cubic In2Si2O7 (Fd-3m) by r2SCAN → calculated smallest direct gap 3.145 eV
tetragonal Al2PAs (P-4m2) by r2SCAN → calculated smallest direct gap 1.789 eV
perovskite KZnF3 (Pm-3m), (110) plane strained biaxially by -1.2% by WC → volume 13.1 Å³/atom [experiment: unstrained KZnF3 (Pm-3m): volume 13.29 Å³/atom (diffraction)]
rhombohedral MgS (R3m) by r2SCAN → bulk modulus 60 GPa [experiment: MgS (Fm-3m): bulk modulus 78.9 GPa (powder, high-pressure equation of state)]
Cd2Zn3STe4 (R3m) by HSE06 → volume 29.5 Å³/atom
Ba3As2Bi (P-62m) by SCAN (remark: doubtful: it includes the strain energy of another functional's geometry) → formation energy -1.15 eV/atom
monoclinic Sc4ZrO (C2/c) by PBEsol → calculated band gap 0.00 eV
CaVI4 (P2/m) by PET-OMat-S+D3(BJ) (machine-learned potential) → lowest optical phonon at the zone centre (negative if imaginary) 57.42 cm⁻¹
Al3TeSe2 (C2/m), on the lattice of Ga3TeSe2 by HSE06+D3 → calculated smallest direct gap 2.464 eV
orthorhombic NbWRe2Te8 (Pmm2) by r2SCAN+rVV10 → volume 25.8 Å³/atom
cubic HgSnBi2 (Pm-3m) by HISS → density of states within about 0.4 eV of the Fermi level 0.471 states/eV per atom
hexagonal Mg7Pb (P-6m2) by MACE-MPA-0 (machine-learned potential) → elastic constant C44 14.72 GPa, Poisson's ratio (Hill average) 0.322, longitudinal speed of sound in a polycrystal 4.119 km/s, transverse speed of sound in a polycrystal 2.110 km/s, elastic Debye temperature 245.4 K
monoclinic Sr3Al2Cd4 (C2/m) by PBEsol (remark: doubtful) → volume 27.1 Å³/atom
rhombohedral Sb4MnSe8 (R-3m), (0001) plane strained biaxially by +0.8% by r2SCAN → magnetic moment 0.31 μB/atom
triclinic C6H5IN2 (P-1), P = 4 GPa by HSE06+D3 → volume 10.8 Å³/atom
Ca3NbFe2S9 (P-3m1), on the lattice of Sr3NbFe2S9 by mBEEF → magnetic moment 0.56 μB/atom